Calculated properties

L12 trinickel silicide, uniaxial strain ε = -1.6% along [111] by GFN1-xTB (tight binding) → E(ε) − E(0) 0.382 meV/atom, uniaxial normal stress (compression negative) -0.853 GPa
Ga2AlP3 [I-4m2], on the lattice of In2AlP3 by HSE → calculated lowest direct bandgap 1.853 eV
cubic SrF2 [Fm-3m] by HSE06@PBE → calculated band gap Eg 9.1 eV
TiSiC2 [P-4m2, #115], (110) plane strained biaxially by -0.8% by GGA-PBEsol → Voigt–Reuss–Hill shear modulus 57.72 GPa, VRH Young's modulus 157.5 GPa, E(ε) − E(0) 0.874 meV/atom, ⟨σ∥⟩ (tension positive) -1.459 GPa, isotropic Poisson ratio (VRH) 0.364
C15 Ni2Ca [Fd-3m, #227] by GGA-PBEsol → V/N 15 Å³/atom
zinc silicon nitride (ZnSiN2) [P3m1, #156], (10-10) plane strained biaxially by +1% by PET-OMAD-S (machine-learned potential) → V/N 11 Å³/atom
TiHfC [Cmmm, #65] by GGA-PBEsol → vL (polycrystal) 6.064 km/s, transverse acoustic velocity vT in polycrystalline form 3.467 km/s, elastic Debye temperature θD 471.6 K
3R-silver indium oxide, at a pressure of 4 GPa by SCAN → V/N 14 Å³/atom; vs measured: AgInO2 (R-3m) at ambient pressure: volume = 14.63 Å³/atom (diffraction)
α-germanium(II) telluride, (11-20) plane strained biaxially by +3% by r²SCAN (remark: without LO-TO splitting) → highest-frequency Γ mode without LO–TO splitting 163 cm⁻¹; vs measured: unstrained GeTe (rhombohedral, R3m): highest zone-centre phonon = 122 cm⁻¹ (A1 mode, Raman)
In2Au [Fm-3m, #225], (111) plane strained biaxially by +3%, remaining dimensions unchanged by r²SCAN → N(E) within ~0.2 eV of EF 0.349 states/eV per atom, average vF 11.64 10⁵ m/s, ⟨σ∥⟩ (tension positive) 3.820 GPa
CsCl-type AuMg by GGA-PBEsol → N(E) within ~0.2 eV of EF 0.272 states/eV per atom, average vF 13.03 10⁵ m/s, ħω_p (directional average) 8.809 eV, directionally averaged resistivity–mean free path product 8.780 10⁻¹⁶ Ω m²
Al2RuLi [Fm-3m, #225] by GGA-PBEsol (remark: without LO-TO splitting) → highest-frequency Γ mode without LO–TO splitting 456 cm⁻¹
chalcopyrite NaPN2 [I-42d], +3% biaxial strain in the (001) plane by PET-OMAD-S (machine-learned potential) → E(ε) − E(0) 12.16 meV/atom, ⟨σ∥⟩ (tension positive) 6.110 GPa
Na2HgO2 [I4/mmm] by HSE06@PBE → calculated lowest direct bandgap 3.183 eV
hcp titanium by r²SCAN → N(E) within ~0.2 eV of EF 0.899 states/eV per atom, average vF 2.970 10⁵ m/s
AlCl3 [R-3c] by PET-OMAD-S (machine-learned potential) → Voigt–Reuss–Hill shear modulus 33.78 GPa, VRH Young's modulus 79.62 GPa, C11 74.22 GPa, C12 8.30 GPa, C13 28.60 GPa, C33 107.7 GPa